Computed values

| Crystal | Space group | Case | Method | Remark | Result | lab value |
|---|---|---|---|---|---|---|
| RhSbTe | P213, no. 198 | - | Boltzmann equation in r2SCAN | - | Wigner coherence term as a fraction of the total lattice thermal conductivity at room temperature (r2SCAN, Boltzmann transport) 1.14 %; κL,max/κL,min at room temperature (r2SCAN, BTE) 1.00; minimum principal component of κph(300 K) from the BTE at the r²SCAN level 16.22 W m-1 K-1; ⟨Γ/ω⟩ (phonon BTE, r2SCAN, 300 K) 0.24 %; isotropic average of the lattice thermal conductivity tensor at room temperature (Boltzmann transport, r2SCAN meta-GGA) 16.22 W m-1 K-1 | - |
| CuEr2Ge4O12 | P-1, no. 2 | - | r2SCAN | without scattering by spins | r2SCAN-BTE κl ∥ a at room temperature 4.08 W m-1 K-1; lattice thermal conductivity along the b axis at room temperature (BTE, r2SCAN) 4.27 W m-1 K-1; κL,c(300 K) from DFT (r2SCAN) + phonon BTE 3.89 W m-1 K-1; isotope-pure κph at room temperature, averaged over directions (BTE, r2SCAN) 4.27 W m-1 K-1; largest eigenvalue of κ_lat (r2SCAN, phonon BTE, T = 300 K) 4.85 W m-1 K-1 | - |
| SnIn2ZnP4 | I-42m, no. 121 | - | Boltzmann equation in r2SCAN+rVV10 | - | Wigner coherence term as a fraction of the total lattice thermal conductivity at room temperature (r2SCAN, Boltzmann transport) 0.18 %; κL,max/κL,min at room temperature (r2SCAN, BTE) 1.00; minimum principal component of κph(300 K) from the BTE at the r²SCAN level 39.71 W m-1 K-1; ⟨Γ/ω⟩ (phonon BTE, r2SCAN, 300 K) 0.33 %; isotropically averaged lattice contribution to the thermal conductivity at room temperature (vdW-corrected r2SCAN) 39.7 W m-1 K-1 | - |
| Hf2O | P-31m | - | r2SCAN | - | smallest principal value of the phonon-limited resistivity tensor at room temperature 21.69 μΩ-cm | - |
| Cd5Te4S | I-4 | - | r2SCAN+rVV10 | - | total magnetic moment per atom 0.00 μB per atom | - |
| ZnYPO(10-14) | R-3m, no. 166 | - | r2SCAN+rVV10 | - | E_surf 0.86 J m-2 | - |
| AlNb3 | P63/mmc, no. 194 | - | r2SCAN | - | heat of formation -0.09 eV atom⁻¹ | AlNb3 (Pm-3n): formation enthalpy = -77 kJ/mol (powder, 298 K, Knudsen effusion vapour pressure) |
| CdMg2Te3 | I-4m2, no. 119 | - | r2SCAN+rVV10 | - | cell volume per atom 33.8 Å³/atom | - |
| CClF3 | Cmc21 | (112) surface | r2SCAN+rVV10 | - | E_surf 0.10 J m-2 | - |
| Ag2SiO3 | P212121, no. 19 | - | G₀W₀@r2SCAN, with spin-orbit coupling where it matters, averaged at 300 K, over all directions | - | G0W0 avg. electron mass m* 0.479 mₑ | - |
| Tm2MgSe4 | Fd-3m | - | r2SCAN+rVV10 | 4f levels left out | calculated bandgap energy 1.84 eV | - |
| Ti3GeO8 | Amm2, no. 38 | - | r2SCAN | without LO-TO splitting | highest optical phonon frequency at Γ 819 cm-1 | - |
| BaPbO3 | Imma | - | B3LYP | - | heat of formation -1.78 eV atom⁻¹ | - |
| Al4NiSr | Pmma, no. 51 | - | r2SCAN | - | electrical resistivity of a square nanowire 8 nm wide at room temperature (r2SCAN, with any SOC correction) 39.1 μΩ-cm; Drude relaxation time at room temperature (r2SCAN, with any spin-orbit correction) 17.9 fs; Ziman resistivity ρe-ph at T = 77 K (r²SCAN plus SOC correction, if any) 3.18 μΩ-cm; plasma frequency (r2SCAN, with any SOC correction) 3.28 eV; temperature coefficient of the phonon-limited resistivity at room temperature (r2SCAN, with any spin-orbit correction) 0.383 % per K; resistivity anisotropy ρ_max/ρ_min 1.42 | - |
| Nb3InO9 | Cc, no. 9 | - | r2SCAN | - | cell volume per atom 12.3 Å³/atom | - |
| Ta2Sr2O7(111) | Fd-3m, no. 227 | - | r2SCAN | - | E_surf 1.43 J m-2 | - |